DFT results

BLYP+D3(BJ) gives a 2D slab of In6 S2 Se3 Te1 (remark: doubtful) an IP of 5.44 eV.
optB86b-vdW predicts that the (110) surface plane of post-perovskite calcium stannate (9.0 Å thick film) has an IP of 5.86 eV. When CaSnO3 (Pnma) is measured, the ionisation energy is 8.207 eV (film, 17 nm, in situ UPS).
HSE06 gives the (001) surface plane of celestine (strontium sulfate) (3.4 Å thick film) an IP of 7.90 eV.
PBEsol+D3 predicts that the (110) surface plane of Br6 Cs2 Ge1 in Fm-3m (15.1 Å thick film) has an IP of 6.19 eV.
PBEsol gives the (001) surface plane of Br4 Hg1 Pb2 in C2/m (7.2 Å thick film) an IP of 6.17 eV.
r²SCAN predicts that the (11-20) surface plane of lanthanum lutetium oxide in P6_3/mmc (7.6 Å thick film) has an IP of 4.55 eV.
PBEsol gives Ti substituting for Cr (Ti_{Cr}) in a sheet of chromium triiodide (1 out of 8) an IP of 4.73 eV.
PBEsol gives the (100) surface plane of Al1 In1 O3 in Pnma (5.2 Å thick film) an IP of 6.41 eV.
PBEsol predicts that a film, in (001) orientation, of germanium ditelluride (approximately 12 Å thick) has an IP of 5.12 eV.
r²SCAN predicts that the (11-20) surface plane of O6 Pb1 Ru1 Te1 in P312 (5.3 Å thick film) has an IP of 5.95 eV.
PBEsol gives the (100) surface of KHI2 in I4/mcm (7.9 Å film) an IP of 6.52 eV.
HSE06 predicts that the (001) surface plane of pyrite-type GeN2 (4.7 Å thick film) has an IP of 5.65 eV.
HLE16 predicts that the (111) surface plane of Cr1 H6 Sc2 in Fm-3m (7.5 Å thick film) has an IP of 3.85 eV.
BEEF-vdW predicts that the (001) surface plane of aluminum vanadate in C2/m (6.0 Å thick film) has an IP of 7.32 eV.
r²SCAN gives the (10-10) surface plane of F6 Pb1 Zn1 in R-3 (7.6 Å thick film) an IP of 8.76 eV.
LDA gives the (100) surface plane of As2 Ga5 P2 Sb1 in C2 (8.9 Å thick film) an IP of 4.87 eV.
PBEsol gives the (010) surface plane of Al1 Cd1 Cu1 Te3 in Cm (4.3 Å thick film) an IP of 4.94 eV.
HISS predicts that Se substituting for S (Se_{S}) in a sheet of zirconium disulfide (x_Se = 5.56%) has an IP of 7.49 eV.
HISS+SOC predicts that the (001) surface plane of Cl6 Pb2 Pd1 in P2_1/c (8.1 Å thick film) has an IP of 8.08 eV.
LDA gives the (001) surface of Rb2MoO2S2 in C2/c (8.4 Å film) an IP of 5.92 eV.
HISS+SOC gives the (100) surface plane of Au1 Na2 O2 Rb1 in Pnnm (11.2 Å thick film) an IP of 4.42 eV.
v2-sregTM predicts that the (110) surface plane of Ga2 N1 P1 in Pmc2_1 (15.2 Å thick film) has an IP of 5.33 eV.
r²SCAN predicts that the (11-20) surface plane of Mg1 S2 in R-3m (5.9 Å thick film) has an IP of 5.00 eV.
r²SCAN predicts that the (001) surface plane of Ba2 N3 P1 in P-1 (12.5 Å thick film) has an IP of 3.24 eV.